With PET-OMat-S (machine-learned potential), we obtain for La1 Nd2 O1 Sn1 [P4/mmm] (biaxially strained by +1% in the (001) plane) an atomic volume of 25 Å³ per atom.

Calculations on Ag1 In1 [R-3m] with PET-OMAD-S (machine-learned potential) yield a ΔE (vs. P4mm phase) of -7.45 meV atom⁻¹.

With vdW-DF-cx, we obtain for Mn1 Mo1 O6 Sr2 [I4/m] (remark: doubtful) a DOS within ~0.2 eV of E$_{F}$ of 0.314 states/eV per atom, an electron spin polarization in an energy window around E$_{F}$ of -38.87 % and a maximum site-projected spin moment of 2.250 Bohr magnetons. As measured, Mn1 Mo1 O6 Sr2 (P21/c) has an ordered moment of 4.17 μB (for Mn, 1.8 K, neutron powder diffraction).

With PBEsol+SOC, we obtain for Ba1 Mn2 P1 Sb1 [I4mm] (ferromagnetic) a magnetization M of 0.7 μB/atom.

Calculations on Al5N3As2 [R3m] with DFT (PBEsol) yield an atomic volume of 14 Å³ per atom.

With hybrid DFT (HSE06), we obtain for Hf3NbN [Pm-3m] (remark: doubtful: it includes the strain energy of another functional's geometry) an E$_{f}$ of -0.8 eV per atom.

With DFT (LDA), we obtain for Fe1 Ga1 Pt2 [P4/mmm] a DOS within ~0.2 eV of E$_{F}$ of 0.940 states/eV per atom, a ⟨v$_{F}$⟩ of 1.854 10⁵ m/s, an electron spin polarization in an energy window around E$_{F}$ of -86.70 %, a Hill shear modulus of 80.20 GPa, an E$_{Hill}$ of 216.2 GPa and an elastic constant C$_{11}$ of 314.7 GPa.

Calculations on Hf1 Pt1 S6 Sn1 [P3m1] with evGW0@r²SCAN yield a calculated E$_{g}$ of 1.6 eV.

Calculations on antiperovskite Ba$_{3}$SnO [Pm-3m] (uniaxially strained by +1.5% along [001]) with DFT (r2SCAN) yield a density of 5.516 g/cm³, an average nearest-neighbour interatomic distance of 2.959 Å, a d$_{min}$(Ba–first shell) of 2.724 Å, a distance from barium to the furthest atom in its first coordination sphere of 2.773 Å and an average transverse strain of -0.329 %.

With PET-MAD-S 1.6 (machine-learned potential), we obtain for Ag1 F1 Ra1 S1 [P4/nmm] an elastic constant C$_{44}$ of 21.22 GPa, a Poisson's ratio (Voigt–Reuss–Hill average) of 0.337, a longitudinal sound velocity v$_{l}$ (polycrystalline) of 3.268 km s⁻¹, a shear sound speed (polycrystalline) of 1.621 km s⁻¹ and an elastic Debye temperature θ$_{D}$ of 190.3 K.

Calculations on Ba1 O6 Ru1 Sb1 [P312] with DFT (PBEsol) yield a magnetization M of 0.3 μB/atom.

Calculations on Gd2Cu2AlGa5 [Amm2] with HISS yield a DOS within ~0.2 eV of E$_{F}$ of 0.201 states/eV per atom and a maximum site-projected spin moment of 7.138 Bohr magnetons.

Calculations on Ca1 Hg4 Sr5 [P4/mmm] with PET-OMat-S (machine-learned potential) yield an elastic constant C$_{44}$ of 14.47 GPa, a Poisson's ratio (Voigt–Reuss–Hill average) of 0.236, a longitudinal sound velocity v$_{l}$ (polycrystalline) of 2.613 km s⁻¹, a shear sound speed (polycrystalline) of 1.536 km s⁻¹ and an elastic Debye temperature θ$_{D}$ of 154.1 K.

Calculations on MnZn4Sn [R3m] with DFT (PBEsol) yield a DOS within ~0.4 eV of E$_{F}$ of 0.568 states/eV per atom and a maximum site-projected spin moment of 3.647 Bohr magnetons.

With optPBE-vdW, we obtain for Fe1 Mn1 Si2 Y1 [F222] (ordered variant in I-4m2) a magnetization M of 0.5 μB/atom.

With DFT (PBEsol), we obtain for C1 Mo1 O2 Sr1 [P4/mmm] (remark: doubtful) a DOS within ~0.2 eV of E$_{F}$ of 0.472 states/eV per atom.

With PET-OMat-S (machine-learned potential), we obtain for Cu5 Pd2 Pt1 [Cmmm] a Hill shear modulus of 46.11 GPa, an E$_{Hill}$ of 126.2 GPa, a Poisson's ratio (Voigt–Reuss–Hill average) of 0.368, a longitudinal sound velocity v$_{l}$ (polycrystalline) of 4.411 km s⁻¹, a shear sound speed (polycrystalline) of 2.017 km s⁻¹ and an elastic Debye temperature θ$_{D}$ of 285.7 K.

Calculations on C$_{26}$H$_{10}$N$_{4}$Te$_{4}$ [P-1] with HSE06+D3(BJ) (remark: doubtful: it includes the strain energy of another functional's geometry) yield an E$_{f}$ of 0.3 eV per atom.

With optPBE-vdW, we obtain for Bi3 Ga4 Sb1 [R3m] a DOS within ~0.2 eV of E$_{F}$ of 0.084 states/eV per atom.

With DFT (r2SCAN), we obtain for YHfTi2N4 [P2/m] a DOS within ~0.2 eV of E$_{F}$ of 0.378 states/eV per atom.

Calculations on CuCoP2O7 [C2] (at 8 GPa) with DFT (r2SCAN) (remark: doubtful: the run may have ended in a false, metastable or unconverged electronic or spin state) yield a maximum site-projected spin moment of 2.772 Bohr magnetons.

Calculations on Co2 Fe4 Pd1 [I4mm] (biaxially strained by -0.8% in the (110) plane) with PBEsol+DMFT yield a calculated E$_{g}$ of 0.0 eV.

Calculations on CdSeO4 [Cmcm] with DFT (r2SCAN) yield an E$_{f}$ of -1.0 eV per atom. Experimentally, CdSeO4 (phase not stated) has a formation enthalpy of -151.3 kcal/mol (298 K).

With DFT (r2SCAN), we obtain for Sr3Mg2Ag2Bi4 [P-3m1] (-1.2% biaxial strain in the (0001) plane) a ΔE vs. the undeformed cell of 3.288 meV atom⁻¹ and a half-trace of the in-plane stress tensor (compression negative) of -1.394 GPa.